{"compound": "PtSr2TeO6", "space_group": "I4/m", "method": "GGA-PBE", "remark": "doubtful: the gap is so narrow that the bands may be inverted", "hole mass (harmonic mean over directions) [m_e]": 0.066}
{"compound": "CaCN2", "space_group": "R-3m", "method": "optB88-vdW", "remark": "without LO-TO splitting", "highest zone-center phonon frequency [cm⁻¹]": 2012, "measured": "highest zone-centre phonon 2031 cm⁻¹ (powder, IR absorption)"}
{"compound": "CdHgSe2", "space_group": "P3m1", "system": "+1.2% uniaxial strain along [1-100]", "method": "GGA-PBE", "energy relative to the unstrained cell [meV/atom]": 0.427, "uniaxial stress, positive in tension [GPa]": 0.454}
{"compound": "B2 ScAl", "space_group": "Pm-3m", "system": "+4.5% biaxial strain in the (111) plane, other dimensions held", "method": "PET-OMAD-S (machine-learned potential)", "remark": "without LO-TO splitting", "highest zone-center phonon frequency [cm⁻¹]": 284}
{"compound": "Ni2P", "space_group": "Fm-3m", "method": "GGA-PBE", "density of states within about 0.2 eV of the Fermi level [states/eV per atom]": 0.843, "mean Fermi velocity [10⁵ m/s]": 4.409}
{"compound": "Ti3W4ZrSi8", "space_group": "Pm", "system": "uniaxial [100] strain of -0.75%", "method": "DFT-LDA", "density of states within about 0.4 eV of the Fermi level [states/eV per atom]": 0.612, "largest spin moment on one atom [μB]": 0.002}
{"compound": "Al8P3As5", "space_group": "P2", "system": "on the lattice of Ga8P3As5", "method": "LAK", "mean electron effective mass [electron masses]": 0.33}
{"compound": "orthorhombic tridymite (SiO2)", "space_group": "C2221", "system": "uniaxial [010] strain of +3%", "method": "Tersoff (force field)", "volume [Å³ per atom]": 15.7, "measured": "unstrained SiO2 (C2221): volume 15.08 Å³/atom (diffraction)"}
{"compound": "ZnHgCd2Te4", "space_group": "P3m1", "method": "GGA-PBE", "remark": "without LO-TO splitting", "highest zone-center phonon frequency [cm⁻¹]": 172}
{"compound": "InAg2", "space_group": "P63/mmc", "method": "PET-OMat-S (machine-learned potential)", "formation energy [eV per atom]": -0.01}
{"compound": "BiNaF4", "space_group": "R-3m", "method": "DFT-LDA", "shear modulus (Hill average) [GPa]": 28.11, "Young's modulus (Hill average) [GPa]": 72.74, "elastic constant C11 [GPa]": 128.2, "elastic constant C12 [GPa]": 57.95, "elastic constant C13 [GPa]": 33.79}
{"compound": "CuNiMn2", "space_group": "R3m", "system": "under +3.6% shear between [0001] and [11-20]", "method": "MACE-MPA-0 (machine-learned potential)", "energy relative to the unstrained cell [meV/atom]": 2.712, "shear stress [GPa]": 2.158}
{"compound": "face-centered cubic Al", "method": "rev-vdW-DF2", "elastic constant C44 [GPa]": 29.28, "Poisson's ratio (Hill average)": 0.338, "longitudinal speed of sound in a polycrystal [km/s]": 6.339, "transverse speed of sound in a polycrystal [km/s]": 3.137, "elastic Debye temperature [K]": 411.0, "measured": "C44 28 GPa (fcc, single crystal, 298 K), Poisson's ratio 0.346 (300 K), longitudinal speed of sound 6420 m/s (298 K, rolled), transverse speed of sound 3.111 km/s (isotropic, derived from tabulated elastic moduli), Debye temperature 375 K"}
{"compound": "Co3Cu2", "space_group": "Immm", "method": "MEAM (force field)", "volume [Å³ per atom]": 11.6}
{"compound": "Mo2TiSi2C5", "space_group": "R3m", "method": "GGA-PBE", "lattice constant a [Å]": 3.178, "lattice constant c [Å]": 40.89, "density [g/cm³]": 4.960, "mean distance to the nearest neighbour [Å]": 1.946}
{"compound": "Sn2Cu3Ni3", "space_group": "Amm2", "method": "GGA-PBEsol", "density of states within about 0.2 eV of the Fermi level [states/eV per atom]": 0.527}